Calculated properties

According to DFT (PBEsol), MoGeSi (space group P4/mmm, No. 123) has a resistivity at 300 K of 25.2 μΩ cm.
According to HSEsol, InGaSb2P4 (space group Amm2) has a calculated band gap of 0.00 eV.
At the PET-OMat-S (machine-learned potential) level, Cd2SnS4 (cadmium tin sulfide) (space group I-42m, No. 121) shows a volume of 27.8 Å³ per atom.
At the HISS level, Cd3HgZn2Te6 (cadmium mercury zinc telluride) (space group Cm, No. 8) shows a mean electron mass of 0.10 electron masses.
At the HSE12s level, ZrIrCoAl intermetallic (space group F-43m, No. 216) shows a bulk modulus of 181 GPa.
According to r2SCAN meta-GGA, calcite-type InBO3 (space group R-3c, No. 167) has a shear modulus (Hill average) of 77.13 GPa, a Young's modulus (Hill average) of 201.6 GPa, an elastic constant C11 of 336.8 GPa, an elastic constant C12 of 143.3 GPa, an elastic constant C13 of 118.6 GPa and an elastic constant C33 of 198.1 GPa.
At the HSE06 hybrid DFT level, LiCd2GaS4 (space group I-42m) (+1.5% biaxial strain in the (001) plane) (remark: doubtful: two programs disagree under PBEsol) shows a shortest distance from S to its first shell of neighbours of 2.294 Å.
According to DFT-LDA, WGe2 (tungsten germanide) (space group I4/mmm, No. 139) has a density of states within about 0.2 eV of the Fermi level of 0.281 states/eV per atom and a mean Fermi velocity of 4.645 10⁵ m/s.
According to OFR2, ScTiCuGa intermetallic (space group P4mm, No. 99) has a volume of 16.0 Å³ per atom.
According to DFT (PBEsol), H4SnAs2F2 (space group C2/m) (remark: doubtful: it includes the strain energy of another functional's geometry) has an energy of formation of -0.55 eV per atom.
According to r2SCAN meta-GGA, Na3H2F (space group P-3m1) has a lattice constant a of 3.333 Å, a lattice constant c of 8.168 Å, a density of 1.901 g/cm³, a mean distance to the nearest neighbour of 2.350 Å and a mean distance from Na to its 6 nearest neighbours of 2.358 Å.
According to SevenNet-0 (machine-learned potential), Mg2HfO4 (magnesium hafnium oxide) (space group C2/m, No. 12) has an energy of formation of -3.04 eV per atom.
According to r2SCAN meta-GGA, Zn7Sn3 intermetallic (space group C2/m, No. 12) (remark: doubtful: it relaxed to a cell whose proportions differ from the given one's by over 8%; without LO-TO splitting) has a top optical phonon of 221 cm⁻¹.
According to SevenNet-l3i5 (machine-learned potential), Hf2Ti2CN3 (space group P3m1) has a shear modulus (Hill average) of 118.4 GPa, a Young's modulus (Hill average) of 305.1 GPa, an elastic constant C11 of 423.6 GPa, an elastic constant C12 of 163.8 GPa, an elastic constant C13 of 125.6 GPa and an elastic constant C33 of 480.4 GPa.
According to DFT (PBEsol), Ta2Nb3HfC6 (space group P3m1) has a calculated band gap of 0.00 eV.
At the r2SCAN+D3(BJ)-ATM level, ilmenite CdSnO3 (space group R-3, No. 148) shows a calculated band gap of 1.83 eV. In the lab, it shows a band gap of 3.07 eV (ilmenite).
At the MACE-MPA-0 (machine-learned potential) level, B2Al5As4Sb3 (space group R3m, No. 160) shows a shear modulus (Hill average) of 28.56 GPa, a Young's modulus (Hill average) of 75.87 GPa, an elastic constant C11 of 110.0 GPa, an elastic constant C12 of 52.42 GPa, an elastic constant C13 of 50.04 GPa and an elastic constant C33 of 140.4 GPa.
According to rigid-ion Morse (force field), rutile GeO2 (space group P42/mnm) has a volume of 9.4 Å³ per atom. Experimentally, it has a volume of 9.20 Å³/atom (diffraction).
According to DFT (PBEsol), Mg2CdZn3O6 (space group P3m1) (-0.8% biaxial strain in the (10-10) plane) has a volume of 10.0 Å³ per atom.
According to DFT (PBEsol), MnVFe10 intermetallic (space group C2/m, No. 12) (remark: doubtful) has a mean distance from Mn to its 8 nearest neighbours of 2.424 Å and a mean distance from V to its 8 nearest neighbours of 2.428 Å.
According to r2SCAN+D3(BJ)-ATM, Sr3Ca3SnS8 (strontium calcium tin sulfide) (space group R-3m, No. 166) has a static permittivity of 10.0.
According to r2SCAN meta-GGA, Ti2NbZn intermetallic (space group Fm-3m, No. 225) has a volume of 16.2 Å³ per atom.
At the r2SCAN+rVV10 level, VWSe2Te2 (space group P3m1, No. 156) shows an energy of formation of -0.47 eV per atom.
According to HSE06+BSE, Ca2CN2Cl2 (space group C2/m) has a binding energy of the lowest direct exciton of 1.484 eV, an energy of the lowest bright exciton of 5.319 eV and a refractive index at 589 nm with excitons of 1.935.